Simulation summary

Formula  Symmetry  Case  experiment  Functional  Remark  Result
hexagonal InGaO3  -  -  InGaO3 (β-Ga2O3 type, C2/m): band gap = 3.3 eV (approximate)  hybrid DFT (HSE06)  -  computed minimum direct band gap 3.49 eV; computed band gap in the presence of spin-orbit coupling 3.26 eV
Cs7AgSn8I8O48  P3  -  -  r2SCANh  -  computed band-gap energy 3.5 eV
GaBF4  P2_13  -  -  DFT (r2SCAN)  -  crystal density 2.97 g/cm³; ΔE vs. competing phases 28 meV/atom; atomization energy per atom 4.67 eV atom⁻¹
Ni3Al2Si3  R3m  (11-20) surface, spin-unpolarized  -  DFT (r2SCAN)  -  surface energy 1.5 J/m2
Ba3Mg2  R-3  -  -  DFT (r2SCAN)  -  computed band-gap energy 0.0 eV
Co2NiSi  I-4m2  -  -  DFT (r2SCAN)  -  net magnetic moment μ 0.7 μB/atom
TlBa4In3O10  Pma2  -  -  DFT (r2SCAN)  -  crystal density 6.76 g/cm³; ΔE vs. competing phases 2 meV/atom; atomization energy per atom 4.74 eV atom⁻¹
Hf14Os20CuGa11  I-4  no spin  -  DFT (r2SCAN)  -  crystal density 16.12 g/cm³; atomization energy per atom 6.72 eV atom⁻¹
Tl2InTi15O12Te6  P4/mmm  -  -  DFT (r2SCAN)  the magnetic order is undecided  net magnetic moment μ 0.0 μB/atom
Cu6Al19S32  Cm  -  -  DFT (r2SCAN)  -  crystal density 2.78 g/cm³; ΔE vs. competing phases 32 meV/atom; atomization energy per atom 4.36 eV atom⁻¹; density of states at the Fermi level 0.25 per eV per atom
ScZr2N3  P-3m1  -  -  DFT (r2SCAN)  -  bulk modulus B 246 GPa
Sc3GaO6  P2_1/m  (100) surface  -  r2SCAN+rVV10  -  IP 6.8 eV
Co2Si3P  Pn-3m  -  -  DFT (r2SCAN)  -  net magnetic moment μ 0.0 μB/atom
ordered Cd0.5Zn1.5AsCl  Pmc2_1  -  -  r2SCAN+rVV10  -  bulk modulus B 37 GPa
AgNb2O6  Pbcn  -  -  DFT (r2SCAN)  -  rigidity modulus 54 GPa; tensile modulus 141 GPa
BaLu2S4  Cmcm  -  BaLu2S4 (Pnma): volume = 24.44 Å³/atom (293 K, diffraction)  DFT (r2SCAN)  -  volume per atom 25 Å^3/atom
Pt6CuGa  Fm-3m  (111) surface  -  RPA, on RPBE's structures  -  hydrogen adsorption energy in the random phase approximation -0.47 eV; CO adsorption energy E_ads calculated within the random-phase approximation (RPA) -1.43 eV; RPA relative adsorption energy E_ad(H) − E_ad(CO) 0.96 eV
CoCuAl2  Fm-3m  -  -  DFT (r2SCAN)  -  maximum local magnetic moment 0.93 Bohr magnetons; saturation magnetization 0.00 T; absolute spin polarisation at the Fermi level 0.00 %; energetic preference for ferromagnetism over the lowest-lying alternative ordering -42 meV per magnetic atom
Ni16Be8Si8H  Immm  spin-unpolarized  -  DFT (r2SCAN)  -  crystal density 6.48 g/cm³; atomization energy per atom 4.84 eV atom⁻¹; density of states at the Fermi level 0.369 per eV per atom
Rb2Th4SbO4(AsO4)5  C2  -  -  DFT (r2SCAN)  -  bulk modulus B 75 GPa
GdLuGaAlO6  P2_1  -  -  hybrid DFT (HSE06)  -  computed minimum direct band gap 6.71 eV; crystal density 8.25 g/cm³; ΔE vs. competing phases 41 meV/atom
VRu2Os3  P-62m  -  -  DFT (r2SCAN)  -  root mean square Fermi velocity 3.76 10⁵ m/s; plasma energy along the a direction 5.13 eV; b-axis plasma frequency 5.13 eV; plasma frequency along the c axis 5.82 eV
CoSiN2  Pna2_1  -  -  r2SCAN+rVV10  -  net magnetic moment μ 0.0 μB/atom
Pt2CuAl  P4/mmm  -  -  DFT (r2SCAN)  -  bulk modulus B 208 GPa
Sc2WAl3  R-3m  -  -  PBEsol, quasi-harmonic to first order  -  α_L (directional mean, 300 K, PBEsol) 9.0 10⁻⁶/K; mean linear CTE (300–1000 K, PBEsol) 9.8 10⁻⁶/K; average Grüneisen parameter at 300 K (PBEsol) 1.45; α_V B_T (300 K, PBEsol) 3.10 MPa/K
Cu5O5N  P-1  -  -  r2SCAN+U+rVV10  -  rigidity modulus 25 GPa; tensile modulus 67 GPa
Gd8RhTa7O32  C2  -  -  DFT (r2SCAN)  -  crystal density 8.61 g/cm³; ΔE vs. competing phases 22 meV/atom; atomization energy per atom 7.15 eV atom⁻¹
fcc Rh  -  -  volume = 13.75 Å³/atom (diffraction)  DFT (r2SCAN)  -  volume per atom 14 Å^3/atom
YCuMg3S5  C2/m  -  -  DFT (r2SCAN)  -  rigidity modulus 41 GPa; tensile modulus 106 GPa
ZrGe8Si3Se24  P1  (11-1) surface  -  r2SCAN+rVV10  -  surface energy 0.5 J/m2
CsZr2N3  I4/mmm  -  -  DFT (r2SCAN)  -  computed band-gap energy 1.3 eV
Sr3Be2ZnSi3  Cmcm  (021) surface  -  DFT (r2SCAN)  -  surface energy 1.1 J/m2